Computed values

## Ba3Sn2O7 (space group Fmmm), on the lattice of Sr3Sn2O7
PBE0@PBE results
calculated band gap: 5.0 eV

## WReS2Te2 (space group P-6m2)
DFT-LDA results
remark: doubtful: it includes the strain energy of another functional's geometry
heat of formation: -0.2 eV/atom

## MgCo6Ga6 (space group P6/mmm)
PET-OMat-S (machine-learned potential) results
heat of formation: -0.2 eV/atom

## Cu2ScGaO4 (space group P-3m1)
PBE+U results
volume: 12 A^3/atom

## Cr (space group I-43m)
PET-OMat-S (machine-learned potential) results
volume: 12 A^3/atom
experiment: Cr (Im-3m): volume 11.99 Å³/atom (diffraction)

## GaAl2PAs2 (space group P3m1), at 3 GPa
DFT (PBEsol) results
static dielectric constant ε0: 12

## Pt5InP (space group P4/mmm), -1.5% biaxial strain in the (001) plane
DFT (PBEsol) results
electronic density of states near the Fermi level (within about 0.2 eV): 0.208 states/eV per atom
strain energy: 9.195 meV atom⁻¹
average in-plane stress (σxx + σyy)/2 (tensile > 0): -6.231 GPa

## VPtSi (space group P-62m)
DFT (PBE) results
remark: not the ground state
electronic density of states near the Fermi level (within about 0.2 eV): 0.552 states/eV per atom
DOS spin polarization near EF: 8.91 %
largest on-site spin moment: 1.024 Bohr magnetons

## HfZr2N3 (space group P21/m)
DFT (PBE) results
unit-cell edge length a: 5.612 angstrom
cell length b: 3.232 angstrom
lattice constant c: 7.927 angstrom
density: 9.307 g/cm³
mean nearest-neighbour (NN) spacing: 2.262 angstrom
cell angle beta (conventional cell): 90.05 degrees

## Cu6Hg3As4S12 (space group R3)
MACE-MPA-0+D3(BJ) (machine-learned potential) results
remark: without LO-TO splitting
highest phonon wavenumber at q = 0 (without LO–TO splitting): 355 cm⁻¹

## ordered LiBr0.5Cl0.5 (space group R-3m)
revPBE+D3(BJ) results
remark: doubtful: it includes the strain energy of another functional's geometry
energy per atom referenced to the P4/mmm atomic arrangement: -5.995 meV atom⁻¹

## La2CoSnO6 (space group P4/mmm)
PET-OMat-S (machine-learned potential) results
volume: 13 A^3/atom